{"compound": "RbBF4", "space_group": "P4_2/nmc, no. 137", "method": "r²SCAN", "volume [Å³/atom]": 15.7, "experimental value": "RbBF4 (Pnma): volume 15.61 Å³/atom (diffraction)"}
{"compound": "Cs2CoAs2 (cesium cobalt arsenide)", "space_group": "Amm2, no. 38", "method": "r2SCAN+rVV10", "largest atomic moment [μB]": 1.29, "magnetisation [T]": 0.00, "lead of parallel spins over the best other order [meV per magnetic atom]": -15}
{"compound": "Ta3NbSe2", "space_group": "P4mm", "method": "r2SCAN+rVV10", "exfoliation energy [meV/Å²]": 34.2}
{"compound": "SrGaSnH (strontium gallium tin hydride)", "space_group": "P3m1, no. 156", "method": "HSE06", "formation energy [eV/atom]": -0.51}
{"compound": "w-AlN", "method": "HSE06", "calculated least direct gap [eV]": 5.60, "experimental value": "band gap 6.28 eV (hexagonal, 0 K)"}
{"compound": "Hf-Fe-Al compound HfFe8Al4", "space_group": "I4/mmm, no. 139", "method": "r²SCAN", "net magnetic moment [μB/atom]": 1.45}
{"compound": "Eu2MgH6 (europium magnesium hydride)", "space_group": "P-3m1, no. 164", "method": "r²SCAN", "largest atomic moment [μB]": 6.70, "magnetisation [T]": 1.60, "lead of parallel spins over the best other order [meV per magnetic atom]": 17}
{"compound": "CoO2H", "space_group": "Pnnm", "method": "r²SCAN", "density [g/cm³]": 5.64, "energy above competing phases [meV/atom]": 16, "cohesive energy [eV/atom]": 4.42, "experimental value": "CoO2H (R-3m): density 4.72 g/cm³"}
{"compound": "Rb2HgF4 (rubidium mercury fluoride)", "space_group": "Amm2, no. 38", "method": "HSE06", "calculated least direct gap [eV]": 4.44}
{"compound": "Cs-Pb compound CsPb", "space_group": "P4_2/n, no. 86", "method": "r²SCAN", "volume [Å³/atom]": 62.7}
{"compound": "KCuZnF6 (potassium copper zinc fluoride)", "space_group": "F-43m, no. 216", "method": "HSE06", "density [g/cm³]": 3.87}
{"compound": "NaLiSiN2", "space_group": "Ima2", "method": "HSE06", "formation energy [eV/atom]": -0.80}
{"compound": "PbBrF", "space_group": "P4/nmm", "method": "PBE", "calculated least direct gap [eV]": 2.74}
{"compound": "calcite-type LuBO3", "method": "r2SCAN+rVV10", "shear modulus [GPa]": 71, "Young's modulus [GPa]": 185}
{"compound": "Al2Ge2O7", "space_group": "P-31m, no. 162", "method": "r2SCAN+rVV10", "density [g/cm³]": 3.76, "energy above competing phases [meV/atom]": 113, "cohesive energy [eV/atom]": 5.69}
{"compound": "CO2Br2", "space_group": "P2_1/c, no. 14", "method": "r2SCAN+rVV10", "density [g/cm³]": 3.04, "cohesive energy [eV/atom]": 4.05}